Simulation summary

crystal & space group & case & functional & remark & result & measured \\
\hline
Mo5Ag2 & C2/m & - & HSE06 & - & DOS within ~0.2 eV of EF 0.510 states/eV per atom & - \\
Mn3Cu2Cd3 & Immm & - & PET-OMat-S (machine-learned potential) & - & lowest ω_opt(Γ) (< 0 if imaginary) 76.17 cm-1 & - \\
In2AlBAs4 & Amm2 & - & r2SCAN & - & D_calc 5.119 g cm⁻³; average nearest-neighbour interatomic distance 2.332 Å; cell parameter a 3.989 Å; b lattice parameter 7.971 Å; lattice parameter c 11.57 Å; average first-shell bond length around the As site 2.354 Å & - \\
FeNi5 & Pmmm & shear strain of +3.38% between the [001] and [010] directions & WC & - & theoretical bandgap 0.00 eV & - \\
PuGa & I4/mmm & uniaxial ε_[110] = +2.25%, ε⊥ = 0 & PBEsol & - & total magnetic moment per atom 2.71 μB per atom & - \\
Sc2SeTe2 & R3m & +1.2% (0001) biaxial strain & r2SCAN+rVV10 & - & volume per atom 28.4 Å³ per atom & - \\
TiHf2NbO8 & Cm & uniaxial strain ∥ [001]: -2.4% & PBEsol & - & ΔE vs. the undeformed cell 5.569 meV atom⁻¹; longitudinal stress in uniaxial tension (+) or compression (−) -5.439 GPa & - \\
Sn2BiSbSe5 & Cmc2_1 & - & r2SCAN & - & theoretical min. direct gap 0.408 eV & - \\
AgCNS & C2/c & - & GW (G0W0 from r2SCAN) & - & theoretical bandgap 3.82 eV & AgCNS (C2/c): band gap = 3.4 eV (powder, nanostructure, diffuse reflectance) \\
Sr4PBiS & I4mm & at 2 GPa & GLLB-SC & - & CBM effective mass 0.17 m_e & - \\
La2Ru2CPb2 & C2/m & under 0.5 GPa pressure & AM05 & - & DOS within ~0.2 eV of EF 0.588 states/eV per atom & - \\
VCrPt6 & P4/mmm & -0.75% (001) biaxial strain & HSE06 & doubtful: the cells may be in different spin or electronic states, so their differences needn't come from the stated change & total magnetic moment per atom 0.57 μB per atom & - \\
CuMo8 & I4/mmm & with the lattice vectors of TiMo8 & PET-OMat-S (machine-learned potential) & - & elastic stiffness c44 39.15 GPa; Voigt-Reuss-Hill Poisson ratio ν_VRH 0.381; longitudinal wave speed cL in a polycrystal 5.248 km/s; transverse sound velocity vt of the polycrystalline aggregate 2.300 km/s; Debye temperature derived from elastic moduli 308.2 K & - \\
V7Rh & I4/mmm & -1% biaxial strain in the (001) plane & r2SCAN & doubtful: the average over energy may be far from the value at the Fermi level itself, and can even change the other way & DOS within ~0.2 eV of EF 0.853 states/eV per atom & - \\
GaAl4P2As3 & I-4m2 & - & r2SCAN & - & theoretical min. direct gap 1.875 eV & - \\
Ir2NiSn & P4/mmm & - & LDA & without LO-TO splitting & highest-frequency Γ mode without LO–TO splitting 228 cm-1 & - \\
ZnHfO3 & I4/mcm & - & LDA & - & theoretical bandgap 0.60 eV & - \\
Hf2MnPt9 & P4/mmm & ferromagnetic (100) planes stacked antiferromagnetically & PBEsol & doubtful & energy referenced to the solution from a ferromagnetic initial guess 41.94 meV per Mn atom & - \\
Nb2TaMo6 & C2/m & -1.5% uniaxial strain along [100] & r2SCAN-L & - & DOS within ~0.2 eV of EF 0.510 states/eV per atom & - \\
TaMnIr6 & P4/mmm & - & mBEEF & - & total magnetic moment per atom 0.39 μB per atom & - \\
C2H4Sb4 & P2_1/c & -2% (010) biaxial strain & HSE06+D3(BJ) & - & theoretical bandgap 0.00 eV & - \\
CaSb2RuO6 & R3 & uniaxial strain ∥ [0001]: -1.5% & HSE06 & doubtful & theoretical bandgap 1.57 eV & - \\
FeCoPtNi & Pmmm & -1% (001) biaxial strain & r2SCAN & - & DOS within ~0.2 eV of EF 0.487 states/eV per atom; DOS spin polarization near EF -39.89 %; largest atomic spin magnetic moment 3.113 Bohr magnetons & - \\
In4AlN3P2 & Cm & - & r2SCAN+SOC & doubtful: it includes the strain energy of another functional's geometry & ΔEf -0.28 eV per atom & - \\